{"formula": "hcp Re", "sg": "P6_3/mmc", "xc": "PET-OMAD-S (machine-learned potential)", "softest optical mode frequency at q = 0 (negative if unstable) [cm^-1]": 113.8}
{"formula": "trigonal Cr3O (chromium oxide)", "sg": "P-31c", "xc": "PET-OMAD-S (machine-learned potential)", "softest optical mode frequency at q = 0 (negative if unstable) [cm^-1]": -75.43}
{"formula": "hexagonal WS2 (tungsten sulfide)", "sg": "P6_3/mmc", "case": "+2.4% (0001) biaxial strain", "xc": "GFN1-xTB (tight binding)", "softest optical mode frequency at q = 0 (negative if unstable) [cm^-1]": 22.30}
{"formula": "rock salt ScN", "sg": "Fm-3m", "case": "-1% (001) biaxial strain", "xc": "PET-OMat-S (machine-learned potential)", "softest optical mode frequency at q = 0 (negative if unstable) [cm^-1]": 252.5}
{"formula": "cubic BAs", "sg": "F-43m", "case": "sheared by +3.38% between the [110] and [001] axes", "xc": "DFT (PBEsol)", "softest optical mode frequency at q = 0 (negative if unstable) [cm^-1]": 675.9, "average electronic part of the relative permittivity": 9.911, "directionally averaged long-wavelength refractive index": 3.148, "measured": "unstrained BAs (F-43m): refractive index 3.02 (single crystal, at 778 nm, Brewster angle)"}
{"formula": "trigonal ordered AlSb0.25As0.75", "sg": "P3m1", "xc": "DFT-LDA", "softest optical mode frequency at q = 0 (negative if unstable) [cm^-1]": 47.69}
{"formula": "HfNb2C2Si", "sg": "P3m1", "xc": "MACE-MPA-0 (machine-learned potential)", "softest optical mode frequency at q = 0 (negative if unstable) [cm^-1]": 91.59}
{"formula": "monoclinic ordered In0.6Ga0.4N", "sg": "Cm", "xc": "GFN1-xTB (tight binding)", "softest optical mode frequency at q = 0 (negative if unstable) [cm^-1]": 72.76}
{"formula": "orthorhombic SrCaHf2O6 (strontium calcium hafnium oxide)", "sg": "Amm2", "xc": "SevenNet-0 (machine-learned potential)", "softest optical mode frequency at q = 0 (negative if unstable) [cm^-1]": 60.76}
{"formula": "cubic intermetallic CuPtNiGa", "sg": "F-43m", "xc": "MACE-MPA-0 (machine-learned potential)", "softest optical mode frequency at q = 0 (negative if unstable) [cm^-1]": 124.1}
{"formula": "Li3OCl", "sg": "Pm-3m", "xc": "DFT (PBEsol)", "softest optical mode frequency at q = 0 (negative if unstable) [cm^-1]": 151.3}
{"formula": "cubic AlN (aluminum nitride)", "sg": "F-43m", "case": "+1.6% (001) biaxial strain", "xc": "DFT (PBE)", "softest optical mode frequency at q = 0 (negative if unstable) [cm^-1]": 612.2, "average electronic part of the relative permittivity": 4.694, "measured": "unstrained AlN (zinc blende, F-43m): electronic permittivity 4.2"}
{"formula": "tetragonal ordered Al0.5Ga0.5", "sg": "P4/mmm", "case": "at 2 GPa", "xc": "DFT-LDA", "softest optical mode frequency at q = 0 (negative if unstable) [cm^-1]": 119.5}
{"formula": "rhombohedral NiBr2 (nickel bromide)", "sg": "R-3m", "case": "+1.6% (0001) biaxial strain", "xc": "vdW-DF-C09", "remark": "doubtful: differences from other cells or methods may come from unequal k-meshes, smearings or other settings", "softest optical mode frequency at q = 0 (negative if unstable) [cm^-1]": 109.8}
{"formula": "cubic Li2O (lithium oxide)", "sg": "Fm-3m", "case": "ε_biax = +2% in the (111) plane, all other strains zero", "xc": "DFT (PBE)", "softest optical mode frequency at q = 0 (negative if unstable) [cm^-1]": 372.1}
{"formula": "tetragonal SrMgBr4 (strontium magnesium bromide)", "sg": "P4/mmm", "xc": "DFT (PBE)", "remark": "doubtful", "softest optical mode frequency at q = 0 (negative if unstable) [cm^-1]": -68.60}
{"formula": "wurtzite GaN", "sg": "P63mc", "case": "+1.2% uniaxial strain along [1-100]", "xc": "PET-OMAD-S (machine-learned potential)", "softest optical mode frequency at q = 0 (negative if unstable) [cm^-1]": 132.4}
{"formula": "orthorhombic intermetallic MgFePd", "sg": "Imma", "xc": "PET-OMat-S (machine-learned potential)", "softest optical mode frequency at q = 0 (negative if unstable) [cm^-1]": 83.46}
{"formula": "alpha-LiAlO2", "sg": "R-3m", "case": "-1.5% uniaxial strain along [0001]", "xc": "r2SCAN meta-GGA", "softest optical mode frequency at q = 0 (negative if unstable) [cm^-1]": 275.7, "average electronic part of the relative permittivity": 2.917}
{"formula": "trigonal MgCdSSe", "sg": "P3m1", "case": "-0.8% (10-10) biaxial strain", "xc": "DFT (PBE)", "softest optical mode frequency at q = 0 (negative if unstable) [cm^-1]": 56.75, "average electronic part of the relative permittivity": 5.447, "directionally averaged long-wavelength refractive index": 2.334}
{"formula": "orthorhombic Ga3AlN2P2", "sg": "Cmm2", "case": "+2.4% (001) biaxial strain", "xc": "MACE-MPA-0 (machine-learned potential)", "softest optical mode frequency at q = 0 (negative if unstable) [cm^-1]": 105.8}
{"formula": "tetragonal In2WO6 (indium tungsten oxide)", "sg": "P4_2/mnm", "case": "-2% (001) biaxial strain", "xc": "PET-MAD-S 1.6 (machine-learned potential)", "softest optical mode frequency at q = 0 (negative if unstable) [cm^-1]": 70.21}
{"formula": "Ga5AlNSb5", "sg": "Cm", "xc": "SevenNet-0 (machine-learned potential)", "softest optical mode frequency at q = 0 (negative if unstable) [cm^-1]": -124.7}
{"formula": "trigonal GeSi2", "sg": "P3m1", "xc": "PET-OMat-S (machine-learned potential)", "softest optical mode frequency at q = 0 (negative if unstable) [cm^-1]": 75.33}